First-principles data

formula; space group; system; experimental value; functional; remark; result
Hf₅ZrN₆ (hafnium zirconium nitride); P-6m2, #187; -; -; r2SCAN meta-GGA; -; "unit-cell edge length a 3.142 Å; c 16.28 Å"
ordered SnS₁.₅Se₀.₅; C2/m, #12; 2D sheet, 2-layer slab; -; r2SCAN+D3(BJ); -; EA 5.12 eV
PtNiGeSi; P2₁/m, #11; -; -; DFT (PBE); -; E_form -0.48 eV/atom
ordered Ge₂.₅Si₀.₅N₄; Pm, #6; neutral O interstitial defect, vs. pure elements, 28 atoms/cell; -; DFT-LDA; doubtful: it includes the strain energy of another functional's geometry; ΔEf 0.30 eV
LaYCl6; P-6; -; -; WC; doubtful: it includes the strain energy of another functional's geometry; E_form -2.41 eV/atom
graphite (carbon); P6₃/mmc, #194; 2D sheet, layer count 1; C (graphene monolayer, P63/mmc): work function = 4.4 eV (monolayer, UPS); DFT-LDA; doubtful; electron work function 4.48 eV
Ni₂Ge₃ (nickel germanide); P-3m1, #164; (10-10)-oriented surface, film thickness 10.5 Å; -; WC; -; electronic density of states near the Fermi level (within about 0.2 eV) 0.525 states/eV per atom
InGaPSb; R3m, #160; -; -; PET-OMat-S (machine-learned potential); -; V/N 28.4 Å3/atom